1. AlSc₃Zn₂O₈ in R3̄m: DFT-LDA calculated VBM–CBM gap 3.13 eV
2. rock-salt CdTe, under biaxial strain of +0.75% in the (111) plane: vdW-DF3-opt2 mean atomic volume 27.9 A^3/atom [experiment: unstrained CdTe (F-43m): volume = 34.01 Å³/atom (diffraction)]
3. Ge₂HfSe₂Te₂ in C2/m: r2SCAN+rVV10 mean atomic volume 28.3 A^3/atom
4. Ga4AlBP6 in P3m1: GFN1-xTB (tight binding) GH 38.77 GPa, polycrystalline Young's modulus (Hill) 99.74 GPa, elastic tensor component C11 128.6 GPa, elastic tensor component C12 57.80 GPa, elastic tensor component C13 42.14 GPa, elastic tensor component C33 160.3 GPa
5. ZrMnRh2 in P4/mmm: GGA-PBEsol unit-cell edge length a 4.146 Å, length of lattice vector c 3.530 Å, density ρ 9.633 g/cc, average nearest-neighbour interatomic distance 2.722 Å
6. CuCN in P6mm: PBEsol+D3(BJ) (remark: doubtful: it relaxed to a cell whose proportions differ from the given one's by over 8%) calculated VBM–CBM gap 0.45 eV
7. La₆C₂SnSb in Fm3̄m: HSE lowest optical-branch frequency at the BZ center (negative for an imaginary mode) 35.47 cm⁻¹
8. ordered LaAs₀.₈Sb₀.₂ in I4/mmm, under biaxial strain of +0.75% in the (001) plane: SG4 near-Fermi-level density of states (DOS, window half-width ≈ 0.2 eV) 0.104 states/eV per atom, strain energy 1.715 meV/atom, ⟨σ∥⟩ (tension positive) 1.288 GPa
9. M-Nb₂O₅: HSE mean atomic volume 14.1 A^3/atom [experiment: volume = 14.29 Å³/atom (diffraction)]
10. ordered Cs₀.₅K₀.₅GeAs in P3m1: rSCAN me* 0.19 mₑ
11. Co2Ge in Pnma, +0.8% uniaxial strain along [010]: GGA-PBEsol mean atomic volume 11.1 A^3/atom
12. SnMgAg₂S₄ in I4̄2m: DFT-LDA me* 0.11 mₑ
13. ordered GeS₀.₂₅Se₀.₅Te₀.₂₅ in R3m: DFT-LDA (remark: doubtful: it relaxed to a cell whose proportions differ from the given one's by over 8%) hole effective mass (harmonic mean over directions) 0.162 mₑ
14. VW₂S₅Te in P3m1: r2SCAN+D3(BJ) density ρ 6.909 g/cc, average nearest-neighbour interatomic distance 2.428 Å, unit-cell edge length a 3.230 Å, length of lattice vector c 18.79 Å, mean bond length between the V site and its 6 nearest neighbours 2.369 Å
15. PdCaAs in P6̄m2: HSE formation enthalpy -1.09 eV per atom
16. ZrBi₂Au₂O₄Se₂ in I4/mmm: r2SCAN+D3(BJ) density ρ 10.32 g/cc, average nearest-neighbour interatomic distance 2.454 Å, unit-cell edge length a 3.808 Å, length of lattice vector c 24.96 Å, mean bond length between the Au site and its 8 nearest neighbours 2.756 Å